First-principles data

ordered ZnPTe0.125SeS1.875 (P1, No. 1)
functional: G0W0 with spin-orbit coupling
theoretical band gap: 2.80 eV

Cu2SiTeSe2 (Imm2, No. 44)
functional: r2SCAN meta-GGA
mean atomic volume: 22.4 A^3/atom

As2Te2S (R-3m, No. 166), orbitals: As S Te
functional: r²SCAN+D3
theoretical ΔE (lowest direct gap − fundamental gap, free-standing 1L): 0.07 eV
isolated-layer ionization energy IE (work function if metallic): 5.03 eV
vacuum-level shift from one side of a freestanding layer to the other: 0.00 eV
theoretical E_g(monolayer) − E_g(bulk): 0.33 eV
areal magnetization of an isolated monolayer: 0 μB per nm²

CaZrO3 (R3c)
functional: r2SCAN meta-GGA
mean atomic volume: 13.2 A^3/atom
measured: CaZrO3 (Pm-3m): volume 12.99 Å³/atom (diffraction)